DFT results

Compound & Space group & System & Method & Remark & Result & expt. \\
\hline
MgPd$_2$Ag & F-43m & - & optB88-vdW & - & electronic density of states near the Fermi level (within about 0.2 eV) 0.327 states/eV per atom; mean carrier speed at the Fermi energy 7.988 10⁵ m/s; total energy with respect to the P4/mmm structure 77.68 meV/atom & - \\
Ag$_7$Tl & Fm-3m & - & DFT-PBEsol & - & lowest optical-branch frequency at the BZ center (negative for an imaginary mode) 59.70 cm^-1 & - \\
HfZrPd$_{12}$In$_2$ & I4/mmm & - & hybrid DFT (HSE06) & - & calculated bandgap 0.00 eV & - \\
C3H3BrN2O3 & P21/m & -1% biaxial strain in the (001) plane & rVV10 & doubtful & directionally averaged hole effective mass (harmonic mean) 2.816 mₑ & - \\
HfCuSiAs & P4/nmm & +1.5% shear strain between [001] and [100] & hybrid DFT (HSE06) & - & calculated bandgap 0.00 eV & - \\
Yb$_4$Sb$_2$O & I4/mmm & - & r2SCAN+D4 & - & threshold energy for strong absorption (10 per micrometer) 1.983 eV; reflectance (589 nm) 31.44 %; index of refraction at 589 nm 3.434; k (589 nm) 0.610; index of refraction at 193 nm 1.401; k (193 nm) 1.806 & - \\
Co$_2$RuPd & P2$_1$/m & - & DFT (r2SCAN) & - & electronic density of states near the Fermi level (within about 0.2 eV) 1.030 states/eV per atom; spin polarization near the Fermi level -19.00 %; max. atomic spin moment m$_s$ 2.089 μB & - \\
B$_7$As$_3$Sb$_4$ & R3 & -1.2% biaxial strain in the (0001) plane & DFT (r2SCAN) & - & calculated E$_g$ (direct) 2.008 eV & - \\
Tl$_2$MoBr$_5$I & I4mm & - & mBEEF & - & net magnetization 0.22 μB per atom & - \\
Zr$_2$CrMnCo$_2$ & Cmcm & - & HISS & doubtful: it relaxed to a cell whose proportions differ from the given one's by over 8% & electronic density of states near the Fermi level (within about 0.4 eV) 0.488 states/eV per atom; spin polarization near the Fermi level -1.40 %; max. atomic spin moment m$_s$ 4.252 μB & - \\
ScNbO4 & Cmmm & +1.6% uniaxial strain along [100], other dimensions held & hybrid DFT (HSE06) & - & electron effective mass m* 0.83 mₑ & - \\
C$_8$H$_{14}$O$_4$ & P1 & -0.5% biaxial strain in the (010) plane & rVV10 & - & lattice parameter a 5.557 Å; lattice parameter b 6.178 Å; cell parameter along the c axis 6.471 Å; density ρ 1.382 g/cc; average nearest-neighbor distance 1.104 Å; distance from carbon to the closest atom in its first coordination shell 1.097 Å & - \\
CdPb$_4$Se$_5$ & I4/mmm & - & DFT-PBEsol & - & enthalpy of formation -0.51 eV per atom & - \\
CO$_2$ (carbon dioxide) & P4$_2$/mnm & at 4 GPa & r2SCAN+D3(BJ) & - & atomic volume 11.3 A^3/atom & CO2 (Pa-3) at ambient pressure: volume = 14.82 Å³/atom (150 K, diffraction) \\
gillespite-type SrCrSi$_4$O$_{10}$ & - & - & DFT-PBEsol & - & calculated bandgap 1.38 eV & - \\
Sc2FeAlC & P4/mmm & at 9 GPa & DFT (r2SCAN) & - & electronic density of states near the Fermi level (within about 0.2 eV) 0.458 states/eV per atom & - \\
K$_5$PtAgO$_2$ & P4/mmm & - & hybrid DFT (HSE06) & - & calculated E$_g$ (direct) 0.775 eV & - \\
Ti$_4$CoAu$_8$Al$_3$ & P4/mmm & at 8 GPa & DFT (LDA) & - & net magnetization 0.08 μB per atom & - \\
Mn$_6$Si & R-3m & - & hybrid DFT (HSE06) & doubtful: the run may have ended in a false, metastable or unconverged electronic or spin state & atomic volume 16.2 A^3/atom & - \\
HfTaSnS$_6$ & P3m1 & on the lattice of HfTaSnSe6 & HSE06+D3(BJ) & - & calculated bandgap 0.00 eV & - \\
C15 ZrCo2 & Fd-3m & - & DFT (r2SCAN) & - & lattice parameter a 6.840 Å; density ρ 8.679 g/cc; average nearest-neighbor distance 2.558 Å; distance from cobalt to the closest atom in its first coordination shell 2.418 Å; longest Co–X distance (X = first-shell neighbor) 2.418 Å & a = 6.951 Å (MgCu2 type (C15)), density = 8.46 g/cm³ \\
LaOs$_2$In$_2$B & P4/mmm & - & PET-OMat-S (machine-learned potential) & - & lowest optical-branch frequency at the BZ center (negative for an imaginary mode) 46.37 cm^-1 & - \\
GeP (germanium phosphide) & R-3m & on the lattice of SiP & DFT (LDA) & - & electronic density of states near the Fermi level (within about 0.2 eV) 0.084 states/eV per atom & - \\
RuPtCuAl & F-43m & - & HSEsol & doubtful & spin polarization near the Fermi level -48.95 %; max. atomic spin moment m$_s$ 1.493 μB & - \\
Ag4Co & Ibam & - & DFT-PBEsol & - & enthalpy of formation 0.27 eV per atom & - \\
Gd$_2$PtAl$_4$Si$_2$ & I4/mmm & - & PET-OMat-S (machine-learned potential) & - & atomic volume 19.3 A^3/atom & - \\
Ta$_2$Rh$_2$GaAl & P-6m2 & - & rev-vdW-DF2 & - & electronic density of states near the Fermi level (within about 0.2 eV) 0.535 states/eV per atom & - \\
InSeS & P2$_1$/c & - & DFT-PBEsol & - & enthalpy of formation -0.39 eV per atom & - \\
YMnCoGe$_2$ & I-4m2 & - & DFT (r2SCAN) & - & electronic density of states near the Fermi level (within about 0.2 eV) 0.558 states/eV per atom; spin polarization near the Fermi level 63.09 %; max. atomic spin moment m$_s$ 3.118 μB & - \\
Sc3S & Cmcm & - & revTPSS & - & electronic density of states near the Fermi level (within about 0.2 eV) 0.943 states/eV per atom & - \\
SrC$_2$ (strontium dicarbide) & P-1 & - & DFT-PBEsol & - & density ρ 3.320 g/cc; average nearest-neighbor distance 1.760 Å; lattice parameter a 4.087 Å; lattice parameter b 4.096 Å; cell parameter along the c axis 4.149 Å; average distance from the Sr site to its 10 nearest neighbors 2.917 Å & SrC2 (tetragonal, I4/mmm): density = 3.2 g/cm³ \\
In2GaAlP4 & R3m & -1.6% biaxial strain in the (0001) plane & DFT-PBEsol & - & directionally averaged hole effective mass (harmonic mean) 0.226 mₑ; total energy per atom referenced to zero strain 5.971 meV/atom; mean biaxial stress (tension positive) -2.629 GPa & - \\